Simulation summary

Ta2VTiC2 (No. 156) by MACE-MPA-0 (machine-learned potential) => elastic stiffness constant C44 40.87 GPa, νH 0.339, polycrystalline longitudinal sound velocity 5.517 km s⁻¹, transverse elastic wave velocity in the polycrystal 2.720 km s⁻¹, elastic Debye temperature θD 387.1 K
zinc germanium dinitride (No. 166) by PET-MAD-S 1.6+D3(BJ) (machine-learned potential) => heat of formation 0.0 eV atom⁻¹
Pd2CuIn (No. 156) by r²SCAN => lowest zone-center optical phonon frequency (negative if imaginary) 66.44 cm^-1
rock-salt calcium monotelluride (No. 225), under an applied pressure of 1.5 GPa by HSE06@PBE => theoretical direct band gap 3.498 eV
boron nitride (No. 187), under an applied pressure of 3 GPa by rev-vdW-DF2 => theoretical band-gap energy 4.2 eV; vs measured: BN (P-6m2) at ambient pressure: optical gap 6.04 eV (deep-UV cryogenic micro-photoluminescence of the exciton)
copper dialuminide (No. 63), cell parameters taken from TiAl2 by GGA-PBEsol => theoretical band-gap energy 0.0 eV; vs measured: unstrained CuAl2 (CuAl2 type, I4/mcm): band gap 0 eV (a metal, no gap)
tetragonal lead titanium oxide (No. 99), (001)-plane biaxial strain: -1% by vdW-DF2 (remark: doubtful) => electron band mass 0.88 mₑ
B3 aluminium phosphide by GGA-PBEsol => volume 20 Å^3/atom
HfNbC2 (No. 123) by r²SCAN => elastic stiffness constant C13 113.9 GPa, elastic stiffness constant C33 624.6 GPa, elastic stiffness constant C44 191.2 GPa, νH 0.198, polycrystalline longitudinal sound velocity 7.338 km s⁻¹, transverse elastic wave velocity in the polycrystal 4.503 km s⁻¹
NiAs-type IrSn (No. 194) by revPBE => theoretical band-gap energy 0.0 eV
rock-salt hafnium monocarbide, under an applied pressure of 4 GPa by GGA-PBE => near-Fermi-level density of states (DOS, window half-width ≈ 0.2 eV) 0.141 states/eV per atom
HfWAlC (No. 187) by GGA-PBEsol => volume 14 Å^3/atom
YCu (Pm-3m) by PET-OMat-S (machine-learned potential) => volume 21 Å^3/atom
antifluorite lithium sulphide (No. 225), under an applied pressure of 10 GPa by GGA-PBE => volume 13 Å^3/atom; vs measured: Li2S (Fm-3m) at ambient pressure: volume 15.62 Å³/atom (diffraction)
tetragonal zinc difluoride, under an applied pressure of 3 GPa by GGA-PBEsol => volume 11 Å^3/atom; vs measured: ZnF2 (P42/mnm) at ambient pressure: volume 11.55 Å³/atom (diffraction)
GaAl2N3 (No. 139), uniaxial strain ε = +2% along [100] by revTPSS => E_strain 4.837 meV per atom, uniaxial tensile stress (negative in compression) 8.922 GPa
Li2O (Fm-3m) by PBE0 => theoretical direct band gap 7.835 eV
ScInN2 (P3m1) by GGA-PBEsol => arithmetic mean of the Voigt and Reuss shear moduli 47.18 GPa, aggregate Young's modulus Y (VRH) 127.2 GPa, elastic stiffness constant C11 225.0 GPa, elastic stiffness constant C12 124.4 GPa, elastic stiffness constant C13 106.5 GPa
Ca2ZnN2 (No. 139), under an applied pressure of 8 GPa by HSEsol => theoretical direct band gap 2.038 eV; vs measured: Ca2ZnN2 (crystalline Ca2ZnN2, I4/mmm) at ambient pressure: smallest direct gap 1.9 eV (powder)
chalcopyrite Ga0.5Al0.5As by GFN1-xTB (tight binding) => volume 23 Å^3/atom
YTaS4 (No. 13) by GGA-PBEsol => harmonic mean of the directional hole effective masses 0.414 mₑ, arithmetic mean of the Voigt and Reuss shear moduli 29.70 GPa, aggregate Young's modulus Y (VRH) 79.38 GPa, νH 0.336, polycrystalline longitudinal sound velocity 4.798 km s⁻¹
CsCl-type ScCd by PET-MAD-S 1.6 (machine-learned potential) => arithmetic mean of the Voigt and Reuss shear moduli 35.27 GPa, aggregate Young's modulus Y (VRH) 89.63 GPa, elastic stiffness constant C11 88.33 GPa, elastic stiffness constant C12 53.47 GPa, elastic stiffness constant C44 56.34 GPa, νH 0.271
TaNbC (No. 156) by BLYP+SOC => volume 15 Å^3/atom
barium metal-I, uniaxial strain ε = -1.2% along [111] by GGA-PBEsol => near-Fermi-level density of states (DOS, window half-width ≈ 0.2 eV) 1.224 states/eV per atom, average electron speed at the Fermi level 3.994 10⁵ m/s, polarization-averaged intraband plasma energy 3.070 eV, ωp (basal plane) 3.073 eV, unscreened plasma frequency along c 3.064 eV, ρ × λ (directional average) 22.33 10⁻¹⁶ Ω m²